Computed values

r²SCAN run on Sr-Zn-Sn compound SrZnSn (P63/mmc, hexagonal) finished: heat of formation = -0.60 eV per atom
r2SCAN+rVV10 run on K4Au2BiSb (potassium gold bismuth antimonide) (Amm2, orthorhombic), 121Sb Mössbauer spectroscopy finished: Sb IS vs. InSb = 0.97 mm/s, eQV_zz(Sb) = 6.55 mm/s, zz component of the Sb electric-field-gradient tensor in its principal axis system = -15.0 ×10²¹ V/m², EFG asymmetry (Sb) = 0.14
r²SCAN run on Sc-Hf-Co compound ScHf2Co3 (P-3m1, trigonal) finished: 3d-projected electron count per Sc site in the occupied bands = 1.9, centre of gravity of the occupied Sc 3d states with respect to the Fermi energy = -2.11 eV, 5d-projected electron count per Hf site in the occupied bands = 3.2, centre of gravity of the occupied Hf 5d states with respect to the Fermi energy = -2.45 eV, 3d-projected electron count per Co site in the occupied bands = 7.8, centre of gravity of the occupied Co 3d states with respect to the Fermi energy = -2.21 eV
r²SCAN run on NaMn5S8 (P1) finished: modulus of elasticity in shear = 21.4 GPa, tensile modulus = 53.9 GPa, Poisson ratio (ν) = 0.26, volumetric mass density = 3.41 g/cm^3, hydrostatic bulk modulus = 33.9 GPa, universal anisotropy index (5G_V/GR + KV/KR − 6) = 1.3
r²SCAN run on TlYBi2O6 (thallium yttrium bismuth oxide) (R3, rhombohedral) finished: E_hull = 62 meV per atom, cohesion energy = 4.54 eV per atom, volumetric mass density = 8.53 g/cm^3, heat of formation with spin-orbit effects included = -1.661 eV per atom
r²SCAN run on Sc-Pt-Al-Sn compound Sc2Pt4AlSn (Amm2, orthorhombic) finished: intraband plasma frequency = 3.32 eV, root-mean-square Fermi velocity = 4.81 ×10⁵ m/s, ρλ = 23.9 ×10⁻¹⁶ Ω m², min. plasma freq. = 2.48 eV, plasma frequency along the direction where it is highest = 4.55 eV, ρ0λ along the best axis = 13.8 ×10⁻¹⁶ Ω m²
r2SCAN with spin–orbit coupling run on Ruddlesden–Popper SnCs2I4 finished: valence-band spin splitting = 0.00 meV, linear spin-splitting coefficient for holes = 0.00 eV Å, energy separation of the spin-split conduction bands = 0.00 meV, CB spin-splitting coefficient α = 0.00 eV Å
r²SCAN run on Y2Pd3AgSn4 (P-4m2) finished: modulus of elasticity in shear = 23.1 GPa, tensile modulus = 64.3 GPa, Poisson ratio (ν) = 0.39, volumetric mass density = 8.20 g/cm^3, hydrostatic bulk modulus = 97.3 GPa, universal anisotropy index (5G_V/GR + KV/KR − 6) = 0.43
r2SCAN+rVV10 run on C8H8Br2N4O2Re (C2/c) finished: μ_Re = 0.34 Bohr magnetons, μ_Br = 0.06 Bohr magnetons
r²SCAN run on Ta-W compound TaW5 (Cmmm, orthorhombic) finished: Ta 5d contribution to N(EF) in states per eV per Ta atom = 0.34, W 5d contribution to N(EF) in states per eV per W atom = 0.26
r²SCAN run on CrN (chromium nitride) (F-43m, cubic) finished: mean atomic volume = 10.6 Å³ per atom; vs experiment: CrN (Fm-3m): volume = 8.92 Å³/atom (diffraction)
r²SCAN run on Sc2Rh3Al (P4/mmm) finished: 3d-projected electron count per Sc site in the occupied bands = 1.8, centre of gravity of the occupied Sc 3d states with respect to the Fermi energy = -2.84 eV, 4d-projected electron count per Rh site in the occupied bands = 8.4, centre of gravity of the occupied Rh 4d states with respect to the Fermi energy = -3.07 eV, 3p-projected electron count per Al site in the occupied bands = 2.1, centre of gravity of the occupied Al 3p states with respect to the Fermi energy = -4.06 eV
r²SCAN run on Li2Mg2Si4O11 (P-1) finished: 3p-projected electron count per Si site in the occupied bands = 0.9, VBM-referenced center of mass of the occupied Si 3p partial DOS = -4.26 eV, 2p-projected electron count per O site in the occupied bands = 5.2, VBM-referenced center of mass of the occupied O 2p partial DOS = -2.39 eV
r2SCAN+U run on Na3MnF7 (sodium manganese fluoride) (Cm, monoclinic) finished: theoretical minimum vertical gap between the valence and conduction bands = 2.02 eV
r2SCAN+rVV10 run on Ba3Te2F2 (C2/m) finished: energy separation between the two highest valence bands = 0.19 eV
r²SCAN run on Mg-Ag-In compound Mg7Ag5In (Imm2, orthorhombic) finished: absorption cross section per unit volume of a small sphere in water from 400 to 700 nm = 10 μm²/μm³, absorption cross section per unit volume of a small sphere in water from 700 to 1350 nm = 1.7 μm²/μm³